Computed values

chalcopyrite As<sub>2</sub>MgSi, neutral Si-on-Mg antisite defect (Si<sub>Mg</sub>), 32-atom supercell by WC => computed widest gap near the Fermi level 0.270 eV, computed gap between filled and empty levels 0.000 eV; vs experiment: undoped As2MgSi (I-42d): band gap 1.83 eV
wurtzite CdTe (space group P6<sub>3</sub>mc), (10-10) facet, 15.9 Å thick layer by PBEsol => ionization energy 5.2 eV; vs experiment: CdTe (F-43m): ionisation energy 5.78 eV
CoCuSn<sub>2</sub> (space group P-3m1), (10-10) facet, 6.9 Å thick layer by PBEsol => surface energy 1.2 J/m2
Co<sub>3</sub>Ni<sub>2</sub>Si<sub>10</sub> (space group C2/m) by MACE-MPA-0 (machine-learned potential) => energy of formation -0.5 eV/atom
germanane (GeH) (space group P-3m1) by r²SCAN+rVV10 => hole mass (harmonic mean over directions) 0.134 m_e
C<sub>8</sub>Si<sub>7</sub>Sn (space group F-43m) by LDA => volume 11 Å³/atom
theta-Al<sub>2</sub>O<sub>3</sub> (space group C2/m), (100) facet, 5.7 Å thick layer by rigid-ion Morse (force field) => surface energy 1.7 J/m2; vs experiment: Al2O3 (phase not stated): mean surface energy 0.905 J/m² (polycrystal)
In<sub>4</sub>SSe<sub>3</sub> (space group Cm), two-dimensional crystal, 1 monolayer by r²SCAN+D4 (remark: doubtful) => electron affinity 4.2 eV